DFT results

- Al$_2$GaN$_4$P (I$\bar{4}$2m): PBE density of states within about 0.2 eV of the Fermi level 0.152 states/eV per atom
- AgIrRuTi (P3m1): PET-MAD-S 1.6 (machine-learned potential) volume 15.1 Å³ per atom
- CsN2 (I4/mmm), on the lattice of CsO2: r2SCAN density of states within about 0.2 eV of the Fermi level 0.583 states/eV per atom, mean Fermi velocity 4.094 10⁵ m/s, Drude plasma energy (mean over directions) 3.700 eV, Drude plasma energy (in the basal plane) 3.296 eV, Drude plasma energy (along c) 4.398 eV, resistivity times mean free path, ρλ (mean over directions) 17.29 10⁻¹⁶ Ω m²
- Ba2Cl3F (Pn-3m): PET-OMAD-S (machine-learned potential) highest zone-centre vibration of the computed cell 202.1 cm⁻¹
- GaN$_2$Y (P$\bar{4}$m2): PBE elastic constant C13 107.2 GPa, elastic constant C33 161.5 GPa, elastic constant C44 32.23 GPa, Poisson's ratio (Hill average) 0.372, longitudinal speed of sound in a polycrystal 5.770 km/s, transverse speed of sound in a polycrystal 2.607 km/s
- BNi (Cmcm), biaxial ε$_∥$ = +1%, (001) plane: PET-MAD-S 1.6 (machine-learned potential) volume 8.0 Å³ per atom; vs experimental value: unstrained BNi (Cmcm): volume = 8.02 Å³/atom (diffraction)
- Ta3Sn (Pm-3n): vdW-DF-cx density of states within about 0.4 eV of the Fermi level 1.023 states/eV per atom
- fluorite CdF2 (Fm-3m), -0.8% biaxial strain in the (001) plane: AM05 volume 13.2 Å³ per atom; vs experimental value: unstrained CdF2 (Fm-3m): volume = 13.03 Å³/atom (diffraction)
- zinc-blende GaP (F$\bar{4}$3m), biaxial ε$_∥$ = +0.5%, (001) plane: LDA electron effective mass 0.33 electron masses; vs experimental value: unstrained GaP (F-43m): electron mass = 0.35 m_e (298 K)
- 2H-Ag: SCC-DFTB (tight binding) (remark: without LO-TO splitting) highest zone-center phonon 108 cm⁻¹
- PtSiTi (F$\bar{4}$3m), fixed HfPtSi cell: PBEsol mean distance to the nearest neighbour 2.619 Å, mean distance from the Ti site to its 4 nearest neighbours 2.619 Å
- CdHgSe2 (P3m1): PBEsol shear modulus (Hill average) 14.11 GPa, Young's modulus (Hill average) 38.78 GPa, elastic constant C11 71.71 GPa, elastic constant C12 45.18 GPa, elastic constant C13 37.10 GPa, elastic constant C33 81.43 GPa
- AlAsB$_2$P$_2$ (I$\bar{4}$m2): HSE06@PBE theoretical smallest direct gap 1.419 eV
- rutile O$_2$Ru, ε_[001] = -0.5%, uniaxial: r2SCAN volume 10.4 Å³ per atom; vs experimental value: unstrained O2Ru (P42/mnm): volume = 10.46 Å³/atom (diffraction)
- L12 Cu$_3$Pd (Pm$\bar{3}$m): PBE+SOC (remark: doubtful) mean Fermi velocity 6.282 10⁵ m/s
- NbW$_2$ (I4/mmm): rev-vdW-DF2 density of states within about 0.2 eV of the Fermi level 0.404 states/eV per atom, mean Fermi velocity 8.193 10⁵ m/s
- TaSiAs (P4/nmm): AM05 density of states within about 0.2 eV of the Fermi level 0.242 states/eV per atom
- K$_2$Te (Fm$\bar{3}$m): PBEsol (remark: doubtful) hole mass (harmonic mean over directions) 2.454 m_e
- γ-AlTi (P4/mmm), under 4 GPa: PET-OMAD-S (machine-learned potential) volume 15.2 Å³ per atom
- L12 Rh$_3$Ti, fixed HfRh$_3$ cell: WC density of states within about 0.2 eV of the Fermi level 1.016 states/eV per atom, mean Fermi velocity 3.744 10⁵ m/s
- Y2C (R-3m), at 6 GPa: PBEsol density of states within about 0.2 eV of the Fermi level 0.919 states/eV per atom, mean Fermi velocity 2.366 10⁵ m/s, Drude plasma energy (mean over directions) 2.863 eV, Drude plasma energy (in the basal plane) 3.135 eV, Drude plasma energy (along c) 2.223 eV, resistivity times mean free path, ρλ (mean over directions) 15.98 10⁻¹⁶ Ω m²
- rock-salt BaS (Fm$\bar{3}$m): PBEsol mean lattice thermal conductivity at 300 K 7.396 W/(m K), mean lattice thermal conductivity at 300 K with a single isotope of each element 7.436 W/(m K)
- AuCs (Pm$\bar{3}$m), uniaxially strained by -3.6% along [001], zero transverse strain: r2SCAN hole mass (harmonic mean over directions) 0.162 m_e
- FK (Fm$\bar{3}$m), under 15 GPa: PBE volume 15.3 Å³ per atom; vs experimental value: FK (Fm-3m) at ambient pressure: volume = 19.11 Å³/atom (diffraction)